{"compound": "WMoO₆", "space_group": "#7", "method": "r2SCAN+rVV10", "volume [Å³ per atom]": 12.7}
{"compound": "Th₂CoOsSi₂", "space_group": "#44", "method": "r2SCAN", "volume [Å³ per atom]": 20.2}
{"compound": "Ba₂Ga₂Se", "space_group": "#166", "method": "r2SCAN+rVV10", "volume [Å³ per atom]": 31.3}
{"compound": "Ti2Ga", "space_group": "P63/mmc", "method": "r2SCAN", "volume [Å³ per atom]": 16.0, "experiment": "volume = 16.15 Å³/atom (diffraction)"}
{"compound": "Sr₄Re₇O₂₈Br", "space_group": "#3", "system": "non-spin-polarized", "method": "r2SCAN", "volume [Å³ per atom]": 22.0}
{"compound": "ErGa₄", "space_group": "#74", "method": "r2SCAN", "volume [Å³ per atom]": 18.2}
{"compound": "Lu2ZrS4", "space_group": "Cmmm", "method": "r2SCAN", "volume [Å³ per atom]": 21.4}
{"compound": "NbMoTe2Se2", "space_group": "P-6m2", "method": "rev-vdW-DF2", "volume [Å³ per atom]": 23.1}
{"compound": "PbCdI₄", "space_group": "#12", "method": "r2SCAN+rVV10", "volume [Å³ per atom]": 39.4}
{"compound": "Na₆BiTeF", "space_group": "#63", "method": "r2SCAN", "volume [Å³ per atom]": 24.0}
{"compound": "Na₂MgIn₄", "space_group": "#166", "method": "r2SCAN", "volume [Å³ per atom]": 25.7}
{"compound": "SrIr₂Ga₂", "space_group": "#139", "method": "r2SCAN", "volume [Å³ per atom]": 19.1}
{"compound": "Pd2PtH2", "space_group": "R3m", "method": "PBEsol", "volume [Å³ per atom]": 10.0}
{"compound": "SiN", "space_group": "#194", "method": "r2SCAN+rVV10", "volume [Å³ per atom]": 11.6}
{"compound": "LiTh3AsO5", "space_group": "P4/nmm", "method": "r2SCAN", "volume [Å³ per atom]": 15.8}
{"compound": "TlBiSiTe₄", "space_group": "#23", "method": "r2SCAN", "volume [Å³ per atom]": 37.9}
{"compound": "CoBeAl", "space_group": "P4/nmm", "method": "r2SCAN", "volume [Å³ per atom]": 10.6}
{"compound": "Ga₄As₃SCl", "space_group": "#31", "method": "vdW-DF3-opt2", "volume [Å³ per atom]": 24.0}
{"compound": "Rb₂GeCl₆", "space_group": "#225", "method": "r2SCAN+rVV10", "volume [Å³ per atom]": 26.3}
{"compound": "CsZrBrCl₆", "space_group": "#12", "method": "r2SCAN+rVV10", "volume [Å³ per atom]": 31.4}
{"compound": "Cu₂Ta₃S₆", "space_group": "#63", "method": "optB86b-vdW", "volume [Å³ per atom]": 17.3}
{"compound": "Ag₂ZrCl₆", "space_group": "#162", "method": "r2SCAN+D4", "volume [Å³ per atom]": 24.1}
{"compound": "TiAsTe", "space_group": "#71", "method": "r2SCAN", "volume [Å³ per atom]": 20.3, "experiment": "volume = 20.00 Å³/atom (153 K, diffraction)"}
{"compound": "Pb₃V₂O₈", "space_group": "#15", "method": "r2SCAN", "volume [Å³ per atom]": 15.4, "experiment": "Pb3V2O8 (R-3m): volume = 16.27 Å³/atom (diffraction)"}